DFT results

Au2AgSn in P4/mmm was studied in PBEsol (remark: without LO-TO splitting), where its ω_max(Γ) equals 155 cm⁻¹.
baddeleyite-type hafnium oxide (uniaxially strained by +2% along [001]) was studied in PBEsol (remark: without LO-TO splitting), where its ω_max(Γ) equals 769 cm⁻¹. Experiment gives unstrained HfO2 (P21/c) a highest zone-centre phonon of 773 cm⁻¹ (Raman scattering).
CaGa3Al4 in P4/mmm (on the lattice of SrGa3Al4) was studied in r2SCAN+D4, where its D(E) averaged from about 0.2 eV below to about 0.2 eV above EF equals 0.231 states/eV per atom.
ScZnAlO4 in Imma was studied in LDA, where its calculated lowest direct band-gap energy E_dir equals 3.342 eV.
Within HSE06, BaNiIn in P63/mmc is found to have a calculated band gap of 0.0 eV.
Within HSE06, ferrous pyrophosphate (Fe2P2O7) in C2/m is found to have a calculated band gap of 1.2 eV.
Within PET-OMat-S (machine-learned potential), TaAgZn2 in P4mm is found to have an arithmetic mean of the Voigt and Reuss shear moduli of 43.64 GPa, a Young's modulus (Voigt–Reuss–Hill average) of 115.9 GPa, an elastic stiffness c11 of 185.8 GPa, an elastic stiffness c12 of 73.98 GPa, an elastic stiffness c13 of 98.21 GPa and an elastic stiffness c33 of 117.9 GPa.
Within r2SCAN+D3(BJ)-ATM, ZrTi2O6 in Cm is found to have an orientationally averaged electronic relative permittivity εr,∞ of 5.390 and a mean long-wavelength refractive index of 2.322.